DFT results

compound  space group  case  method  remark  volume per atom [Å3/atom]  measured
K2S  Fm-3m  +1% uniaxial strain along [111]  WC  -  32.9  unstrained K2S (Fm-3m): volume = 33.65 Å³/atom (diffraction)
MgGeP2  P-4m2, No. 115  -  HSE06 hybrid DFT  -  21.9  -
CaPbHfZrO6  Cm, No. 8  -  DFT (PBEsol)  -  13.3  -
MgHg2Zn2S5  I-4m2, No. 119  -  r2SCAN meta-GGA  -  22.6  -
RbNaMg2Bi2  P4mm, No. 99  -  PET-OMat-S (machine-learned potential)  -  35.5  -
famatinite (Cu3SbS4)  -  -  optB88-vdW  -  20.6  volume = 19.49 Å³/atom (diffraction)
W4Ag  I4/mmm  -  rev-vdW-DF2  -  16.2  -
Ba2SrSeO6  Fm-3m, No. 225  -  TM  -  14.7  -
Pb4CdSTe4  R-3m, No. 166  at a pressure of 8 GPa  DFT-LDA  -  26.1  -
Ni2MnCu  C2/c, No. 15  -  PET-OMat-S (machine-learned potential)  not the ground state  11.6  -
In4NAs2Sb  I-4, No. 82  -  DFT (PBEsol)  -  25.7  -
Ag2HgSnS3Se  Cm  -  BEEF-vdW  -  27.1  -
Ba2Zn3S5  Cmmm, No. 65  -  r2SCAN meta-GGA  -  25.3  -
Ag2CuSn  P4/mmm, No. 123  -  PET-OMat-S (machine-learned potential)  -  17.9  -
PdNiGe  P4/nmm  +1% uniaxial strain along [001]  r2SCAN+rVV10  -  13.4  -
W4MoAl  P4/mmm, No. 123  -  r2SCAN+rVV10  -  15.6  -